Computed values

Task: estimate the SevenNet-l3i5 (machine-learned potential) result for MgZn$_{3}$O$_{4}$(11$\bar{2}$0) (P3m1, trigonal) (slab thickness = 8.2 Å).
Answer: surface energy 1.00 J/m2

Q: What does MACE-MPA-0+D3(BJ) (machine-learned potential) give for a bromine-for-selenium substitution (BrSe) (site 1 of 3) in Ga$_{4}$TeSe$_{3}$ (P3m1, trigonal) ((0001)-oriented, in-plane biaxial strain of +2.4%, 1 of 12 sites doped)?
A: The substitution energy is -0.04 eV.

Q: What does DFT-PBE give for a nitrogen-for-oxygen substitution (NO) (next to 1 Nb, 1 Pb and 1 Sc) in ScPb$_{2}$NbO$_{6}$ (Amm2, orthorhombic) (16.7% N doping) (remark: doubtful: the moment doesn't fit the electron count, so bands are partly filled on this k-mesh)?
A: The net spin moment of the cell is 0.810 μB and the largest spin moment on one atom is 0.399 μB.

Q: What does HSEsol give for alpha-copper indium diselenide?
A: The computed band gap is 0.67 eV.
When CuInSe2 (I-42d) is measured, the band gap is 1.04 eV (chalcopyrite, single crystal, 300 K, spectroscopic ellipsometry).

Q: What does DFT (LDA) give for an ultrathin sheet of SnSSe (P3m1, trigonal) (number of layers: 4) (remark: doubtful)?
A: The ionization energy is 6.32 eV.

Q: What does DFT-PBEsol give for a neutral rhodium vacancy (VRh) (11-fold site) in Rh$_{3}$Si$_{2}$ (P$\bar{3}$m1, trigonal) (biaxially strained by -1% in the (0001) plane, cell of 30 atoms)?
A: The mean outward shift of the defect site's first shell of neighbours is -0.059 Å and the largest shift of a host atom is 0.214 Å.

Task: estimate the DFT (LDA) result for the (111) surface of fluorite-type CoSi2 (Fm-3m) (12.4 Å film).
Answer: density of states within about 0.2 eV of the Fermi level 0.535 states/eV per atom

Task: estimate the AM05 result for Hf$_{2}$TiVO$_{8}$ (P$\bar{1}$, triclinic) (remark: doubtful).
Answer: density of states within about 0.4 eV of the Fermi level 0.280 states/eV per atom and spin polarisation near the Fermi level 94.88 %

Q: What does DFT (LDA) give for TaMo4 (I4/m)?
A: The volume is 15.5 Å³/atom.

Task: estimate the r2SCAN+D3(BJ) result for an ultrathin sheet of arsenic tritelluride (C2/m, monoclinic) (1 monolayer).
Answer: hole mass (harmonic mean over directions) 0.309 m_e

Q: What does DFT-r2SCAN give for the (100) surface of Ti8CN3 (Cmmm) (10.4 Å film) (remark: doubtful: it includes the strain energy of another functional's geometry)?
A: The surface energy is 2.59 J/m2.

Task: estimate the DFT-PBEsol result for a (100) thin film of CaBGeP (≈8-Å-thick layer with the outermost Ge substituted by Si, indices in the ordered crystal's lattice basis).
Answer: computed band gap 0.00 eV

Q: What does HSE06@PBE give for hexagonal gallium nitride(10$\bar{1}$0) (slab thickness = 5.5 Å)?
A: The ionization energy is 6.60 eV.
Experiment gives GaN (P63mc) an ionisation energy of 7.5 eV (p-type; sum of electron affinity and band gap).

Q: What does DFT-PBEsol give for the (110) surface of Hf2Au (I4/mmm) (9.1 Å film)?
A: The density of states within about 0.2 eV of the Fermi level is 1.320 states/eV per atom.

Task: estimate the DFT-PBE result for neutral interstitial nitrogen (N$_{\mathrm{i}}$) in manganese(II) sulfide (I$\bar{4}$m2, tetragonal) (32-atom supercell, Mn-rich conditions).
Answer: defect formation energy 1.11 eV

Task: estimate the DFT-r2SCAN result for TaVNb$_{2}$O$_{10}$ (Cm, monoclinic) (remark: doubtful).
Answer: mean electron mass 0.64 m_e

Task: estimate the DFT (LDA) result for InAlO$_{3}$(10$\bar{1}$0) (P6$_{3}$/mmc, hexagonal) (slab thickness = 11.3 Å).
Answer: ionization energy 5.93 eV

Q: What does DFT-PBEsol give for CSi3 (P-4m2)?
A: The volume is 14.6 Å³/atom.

Q: What does HSE03 give for the (100) surface of O'3-NaNiO2 (C2/m) (7.5 Å film)?
A: The net moment is 0.25 μB/atom.

Q: What does DFT-PBEsol give for chromium disilicide (I4/mmm, tetragonal)?
A: The energy of formation is -0.48 eV/atom.
Measurements on CrSi2 (P6222) find a formation enthalpy of -23.1 kcal/mol (298 K).

Task: estimate the MS2 result for a germanium-for-gallium substitution (GeGa) (next to 2 As and 2 Sb) in Ga$_{3}$AsSb$_{2}$ (Imm2, orthorhombic) (site fraction 1/15).
Answer: computed gap between filled and empty levels 0.000 eV

Task: estimate the RPBE result for cadmium oxide(110) (F$\bar{4}$3m, cubic) (slab thickness = 10.8 Å).
Answer: electron affinity 5.05 eV

Task: estimate the DFT (LDA) result for a neutral N-on-P antisite in Ga2Al2N3P (Cm) (32-atom cell).
Answer: density of states within about 0.4 eV of the Fermi level 0.028 states/eV per atom

Task: estimate the MACE-MPA-0+D3(BJ) (machine-learned potential) result for hafnium titanate(001) (P2$_{1}$/c, monoclinic) (slab thickness = 10.4 Å).
Answer: surface energy 1.34 J/m2

Q: What does HSE06@PBE give for a (0001) thin film of yttria (thickness: approx. 10 Å)?
A: The ionization energy is 4.79 eV.

Q: What does DFT-PBE give for CuAl2O4 (Fd-3m)?
A: The energy of formation is -2.27 eV/atom.
In the lab, it shows a formation enthalpy of -1824 kJ/mol, or -2.701 eV/atom (powder, DSC of the reaction with CO).

Q: What does DFT-r2SCAN give for a neutral nitrogen vacancy (VN) in TaMoN$_{2}$ (P6$_{3}$/mmc, hexagonal) (32-atom supercell, elemental reference states)?
A: The defect formation energy is 3.29 eV.

Q: What does DFT-PBEsol give for the (100) surface of PtNi6 (C2/m) (10.0 Å film)?
A: The computed band gap is 0.00 eV.

Q: What does DFT-PBE give for ZrSiC2 (P3m1) (remark: doubtful: it includes the strain energy of another functional's geometry)?
A: The energy of formation is -0.01 eV/atom.

Q: What does DFT-r2SCAN give for a tungsten-for-niobium substitution (WNb) in Li$_{2}$NbAsO$_{6}$ (R3, rhombohedral) (site fraction 1/4)?
A: The largest spin moment on one atom is 0.562 μB.

Q: What does MACE-MPA-0 (machine-learned potential) give for the (11-20) surface of Hg3Zn2SeTe4 (R3m) (8.8 Å film)?
A: The surface energy is 0.06 J/m2.

Q: What does DFT-PBE give for MgZn$_{2}$O$_{3}$(010) (Imm2, orthorhombic) (slab thickness = 14.5 Å) (remark: doubtful: it includes the strain energy of another functional's geometry)?
A: The surface energy is 0.95 J/m2.